Simulation summary

Q: What does PBEsol give for TiW4 (R-3m)?
A: The electronic density of states near the Fermi level (within about 0.2 eV) is 0.456 states/eV per atom.

Task: estimate the TPSS result for RhCuAl4 (I422).
Answer: electronic density of states near the Fermi level (within about 0.4 eV) 0.413 states/eV per atom

Task: estimate the PBE result for a film, in (110) orientation, of NiFe (t_film ≈ 9 Å, surface ∥ parent {100}_cubic, outermost Fe → Cu).
Answer: average nearest-neighbor distance 2.479 angstrom, out-of-plane distance between the outermost atoms 7.212 angstrom and shortest interatomic distance between a substituted site and the remainder of the film 2.525 angstrom

Task: estimate the PET-MAD-S 1.6 (machine-learned potential) result for an ultrathin sheet of Sn4PbGe3Se8 (remark: doubtful: it relaxed to a cell whose proportions differ from the given one's by over 8%).
Answer: enthalpy of mixing from the two-dimensional end members SnGeSe2 and SnPbSe2 of the same structure type -0.329 meV atom⁻¹

Task: estimate the PBE result for a (100)-oriented SrAl4 surface (I4/mmm) (film 8.8 angstroms in thickness).
Answer: vacuum work function 3.75 eV
Measurements on SrAl4 (body-centred tetragonal, I4/mmm) find a work function of 3.05 eV (film, (001) face, UPS secondary electron cutoff).

Task: estimate the LDA result for In2Al2PAs3 (R3m).
Answer: calculated widest DOS gap near the Fermi level EF 0.680 eV and calculated HOMO-LUMO energy gap ΔEHL 0.680 eV

Task: estimate the PBE result for Ni8GeSi3 (Pm).
Answer: mean interatomic distance between nickel and its 13 nearest neighbouring atoms 2.576 angstrom

Q: What does PBE give for a (100)-oriented Mg3F2Br4 surface (I4/mmm) (film 15.7 angstroms in thickness)?
A: The CBM depth below vacuum is 3.85 eV.